{"compound": "Na5Te3", "space_group": "Fmmm", "method": "HSE06", "computed least direct gap [eV]": 0.93}
{"compound": "orthorhombic I3PbTl", "space_group": "Cmcm", "method": "HSEsol", "computed least direct gap [eV]": 2.70, "density [g/cm³]": 6.55, "energy above competing phases [meV/atom]": -1, "measured": "band gap = 2.23 eV (powder, 295 K, diffuse reflectance), density = 6.6 g/cm³ (measured density)"}
{"compound": "LiLu2TaO6", "space_group": "R3", "method": "r2SCANh", "computed least direct gap [eV]": 5.89, "density [g/cm³]": 8.36, "energy above competing phases [meV/atom]": 50}
{"compound": "tetragonal F3NV3", "space_group": "P-4m2", "method": "r2SCAN+U", "computed least direct gap [eV]": 1.51}
{"compound": "tetragonal Ca2F8Th", "space_group": "I4/mmm", "method": "PBE0", "computed least direct gap [eV]": 9.97, "density [g/cm³]": 4.48}
{"compound": "monoclinic BF7N2OS2", "space_group": "P21/m", "method": "r2SCAN+D4", "computed least direct gap [eV]": 6.25}
{"compound": "monoclinic BrI3SiSr4", "space_group": "C2/m", "method": "r2SCAN", "computed least direct gap [eV]": 0.62}
{"compound": "monoclinic BiKP2S6", "space_group": "P21", "method": "HSE06", "computed least direct gap [eV]": 3.14, "measured": "band gap = 2.3 eV (powder, 295 K, UV-vis diffuse reflectance)"}
{"compound": "monoclinic O7Pb3Rb2", "space_group": "P2/m", "method": "HSE06", "computed least direct gap [eV]": 1.86}
{"compound": "tetragonal MnO2Te2U2", "space_group": "P-4m2", "method": "r2SCAN+rVV10", "computed least direct gap [eV]": 0.49}
{"compound": "LiSrI3", "space_group": "P3m1", "method": "HSE06", "computed least direct gap [eV]": 4.51}
{"compound": "trigonal Cs2H17", "space_group": "P3", "method": "HSE06", "computed least direct gap [eV]": 3.76}
{"compound": "paraelectric P2S6Sn2", "method": "HSE06", "computed least direct gap [eV]": 2.39}
{"compound": "orthorhombic Al3Te5Tl", "space_group": "Cmcm", "method": "HSE06", "computed least direct gap [eV]": 1.48}
{"compound": "rhombohedral B2O3", "space_group": "R32", "method": "HSE06", "computed least direct gap [eV]": 7.73, "density [g/cm³]": 1.52, "measured": "B2O3 (amorphous): density = 1.81 g/cm³ (298 K)"}
{"compound": "rhombohedral Cl6MnZr", "space_group": "R-3", "method": "r2SCAN+U", "computed least direct gap [eV]": 3.25}
{"compound": "trigonal Br2Sr2Te", "space_group": "P-3m1", "method": "HSE06", "computed least direct gap [eV]": 4.09}
{"compound": "CsNbCl6", "space_group": "F-43m", "method": "r2SCAN", "computed least direct gap [eV]": 2.58}
{"compound": "CsCdBr3", "space_group": "Pnma", "method": "HSEsol", "computed least direct gap [eV]": 4.21, "density [g/cm³]": 4.84, "energy above competing phases [meV/atom]": 10, "measured": "CsCdBr3 (P63/mmc): optical gap = 4.1 eV (experimental value quoted from earlier work); CsCdBr3 (hexagonal, P63/mmc): density = 4.77 g/cm³"}
{"compound": "monoclinic Ga2PdS4", "space_group": "P21/c", "method": "HSE06", "computed least direct gap [eV]": 2.71}
{"compound": "orthorhombic La2SSe2", "space_group": "Pnma", "method": "HSE06", "computed least direct gap [eV]": 1.44, "density [g/cm³]": 5.71}
{"compound": "orthorhombic Cs2CuSe4V", "space_group": "Fddd", "method": "PBE", "computed least direct gap [eV]": 1.06}
{"compound": "hexagonal AlF6H3", "space_group": "P6322", "method": "PBE", "computed least direct gap [eV]": 7.79}
{"compound": "monoclinic LaO4Ta", "method": "r2SCAN", "computed least direct gap [eV]": 4.10}